Calculated properties

1. tetragonal intermetallic AgAl3 [P4/mmm], neutral C interstitial defect, -1% biaxial (001) strain, 32-atom supercell, Ag-rich conditions: DFT-PBE formation energy 1.48 eV
2. rhombohedral MgCd3S2Te2 [R3m], (11-20) face, t_film = 6.5 Å: PET-OMAD-S (machine-learned potential) surface energy 0.31 J/m²
3. chalcopyrite CdGeP2 [I-42d], (110) surface, 6.1 Å film: HSE06@PBE theoretical band gap 1.27 eV; vs expt.: bulk CdGeP2 (I-42d): band gap 1.8 eV
4. Be2Ge2As3P [Pm]: DFT-PBE volume 19.8 Å³ per atom
5. monoclinic intermetallic Li4Mg [C2/m], (1 0 0) face, t_film = 20.5 Å: DFT-PBEsol work function 3.08 eV
6. rutile nickel difluoride, neutral H interstitial defect, calculated in a cell of 24 atoms: vdW-DF-cx theoretical widest gap near the Fermi level 0.905 eV, theoretical gap between filled and empty levels 0.000 eV; vs expt.: undoped NiF2 (P42/mnm): band gap 9.0 eV
7. monoclinic Cd5ZnSe3Te3 [Cm], neutral Cd vacancy (site 1 of 5), supercell size: 36 atoms, reference: pure elements: DFT (LDA) formation energy 2.54 eV
8. hexagonal intermetallic Cu2GaBi [P-6m2], substitutional Ge on the Bi site, substitution level 1/8: DFT-PBEsol substitution energy -0.16 eV
9. AlIn4Ga3N8 [P-4]: MACE-MPA-0 (machine-learned potential) formation energy -0.32 eV per atom
10. orthorhombic GeS [Pnma], sheet, 2 layers: rVV10 (remark: doubtful: the k-mesh, or the interpolation on it, may be too coarse) cleavage energy 0.53 J/m²
11. In2GaAsSb2 [P3m1]: PET-OMat-S (machine-learned potential) (remark: without LO-TO splitting) highest zone-center phonon 198 cm⁻¹
12. BaSrTiO4 [I4mm], neutral Ba vacancy, 35-atom cell, from the pure elements: DFT-PBEsol formation energy 8.09 eV
13. trigonal Al2GaP3 (aluminum gallium phosphide) [P3m1], neutral Al-on-P antisite defect (next to 4 Al), calculated in a cell of 24 atoms: DFT-PBE mean outward shift of the defect site's first shell of neighbours 0.157 Å, largest shift of a host atom 0.199 Å
14. NiAs-type vanadium monophosphide [P6_3/mmc], (10-10) face, t_film = 8.1 Å: DFT-PBE surface energy 1.59 J/m²
15. Ge2TeSSe2, neutral Te-on-S antisite defect in a sheet, calculated in a cell of 36 atoms: DFT-PBE height between the outermost atoms 3.644 Å, mean outward shift of the defect site's first shell of neighbours 0.111 Å, largest shift of a host atom 0.138 Å
16. α-trigermanium tetranitride: DFT (r2SCAN) formation energy -0.16 eV per atom; vs expt.: Ge3N4 (phase not stated): formation enthalpy -61.9 kJ/mol (298 K)
17. Cu3Au-type TiZn3: DFT-PBEsol lattice constant a 3.854 Å, density 7.077 g/cm³, mean distance to the nearest neighbour 2.725 Å, shortest distance between two atoms 2.725 Å; vs expt.: a = 3.932 Å (Cu3Au type (L1_2), X-ray diffraction)
18. monoclinic Mg2C2O3S3 [C2]: PBE0@PBE theoretical widest gap near the Fermi level 4.673 eV, theoretical gap between filled and empty levels 4.673 eV
19. orthorhombic Cd4S3Se [Amm2]: DFT (r2SCAN) formation energy -0.80 eV per atom
20. orthorhombic CsFeS2 (cesium iron sulfide) [Imm2], substitutional N on the S site (6-fold site), substitution level 1/16: DFT (r2SCAN) net spin moment of the cell 1 μB, largest spin moment on one atom 3.298 μB
21. orthorhombic In4P2AsSb [Pmm2]: DFT-PBEsol formation energy -0.14 eV per atom
22. cubic Laves phase HfW2: DFT (r2SCAN) density of states within about 0.4 eV of the Fermi level 0.410 states/eV per atom
23. LiAg [I41/amd], (001) surface, 9.1 Å film: DFT-PBE work function 3.32 eV
24. orthorhombic intermetallic Ba2Sn [Pnma], (0 1 0) face, t_film = 11.4 Å: HSE03 theoretical smallest direct gap 0.346 eV